Calculated properties

Within PET-OMat, harmonic, on a structure that the potential relaxed and DFT didn't, cubic BAs (F-43m) (remark: without LO-TO splitting) is found to have a top optical phonon of 686 cm-1. Measurements on it find a highest zone-centre phonon of 697.7 cm⁻¹ (zinc blende, single crystal, Raman spectroscopy).
half-Heusler BiGdPd was studied in rev-vdW-DF2, where its spin moment of Gd equals 6.95 μB.
Within r2SCAN0, chalcopyrite AgAlS2 (I-42d) is found to have a volume of 21.2 Å³/atom. Experiment gives it a volume of 20.80 Å³/atom (diffraction).
Within rVV10, cubic BN is found to have an elastic constant C33 of 770 GPa, an elastic constant C44 of 427 GPa and an elastic constant C66 of 427 GPa. As measured, it has a C44 of 480 GPa.
Within optB86b-vdW, spinel LiO4Ti2 (Fd-3m) (remark: without LO-TO splitting) is found to have a top optical phonon of 626 cm-1. Experimentally, LiO4Ti2 (Fd-3m) has a highest zone-centre phonon of 625 cm⁻¹ (at 294 K, by Raman scattering, on a single-crystalline film).
rhombohedral Al2Li3 (R-3m) was studied in r2SCAN, where its energy of formation equals -0.19 eV/atom.
Within r2SCAN+D3, monoclinic Cs2P2Se6Sn (P2_1/c) is found to have a calculated band gap of 2.24 eV. In experiments on it, the band gap is 2.06 eV (monoclinic).
Within vdW-DF-cx, marokite (CaMn2O4) is found to have a spin moment of Mn of 3.01 μB. In the lab, it shows an ordered moment of 3.6 μB (orthorhombic, for Mn, 4.2 K).
tetragonal BaCuFSe (P4/nmm) was studied in HSEsol, where its calculated least direct gap equals 2.46 eV. As measured, BaCuFSe (P4/nmm) has a band gap of 3.0 eV (298 K, bulk sample, undoped).
Within PBE0, orthorhombic Cl4Cs2Hg (Pnma) is found to have a calculated band gap of 5.17 eV.
Within B3LYP, Ni2ZrAl (Fm-3m) is found to have an energy of formation of -0.67 eV/atom.
Within r2SCAN, monoclinic O5Sb2 (C2/c) is found to have a volume of 11.6 Å³/atom. Experimentally, it has a volume of 11.37 Å³/atom (diffraction).
spinel Fe2O4Zn (Fd-3m) was studied in revPBE, where its volume equals 11.2 Å³/atom. Experiment gives it a volume of 10.74 Å³/atom (diffraction).
La3Si2 (P4/mbm) was studied in AM05, where its lattice constant a equals 7.833 Å and its lattice constant c equals 4.365 Å. In the lab, it shows a = 7.87, c = 4.5 Å.
stannite Cu2GeSe4Zn (I-42m) was studied in HSE06+D3, where its calculated band gap equals 1.02 eV. As measured, Cu2GeSe4Zn (phase not stated) has a band gap of 1.63 eV (direct).
Within B3LYP, akimotoite (MgO3Si) (R-3) is found to have an energy of formation of -2.91 eV/atom. As measured, it has a formation enthalpy of -1486.6 kJ/mol (ilmenite, 298.15 K).
3R-CuLaO2 was studied in optB88-vdW, where its volume equals 18.2 Å³/atom. In experiments on it, the volume is 18.10 Å³/atom (diffraction).
monoclinic Cl5KPb2 (P2_1/c) (geometry optimized at the r²SCAN+rVV10 level) was studied in r2SCAN0 (remark: it relaxed far from the starting structure), where its calculated least direct gap equals 5.72 eV. As measured, it has a band gap of 4.79 eV (monoclinic).
Bi12TiO20 (I23) was studied in r2SCANh, where its bulk modulus equals 63 GPa.
Within PBE0, KAg2SbS3 (P-1) is found to have a calculated band gap of 3.38 eV.
Within LDA, tetragonal EuO4W (I4_1/a) (remark: of the electrons alone, at long wavelengths) is found to have a refractive index of 4.16 and a birefringence of 0.678.
YCu2 (Imma) was studied in rVV10, where its volume equals 18.3 Å³/atom. In the lab, YCu2 (Imma) shows a volume of 18.07 Å³/atom (diffraction).
Within PBE, C15 Co2Hf (Fd-3m) is found to have a volume of 13.6 Å³/atom. In the lab, it shows a volume of 13.68 Å³/atom (diffraction).
Within vdW-DF2, orthorhombic perovskite F3MnNa is found to have a volume of 13.3 Å³/atom. In experiments on it, the volume is 12.76 Å³/atom (diffraction).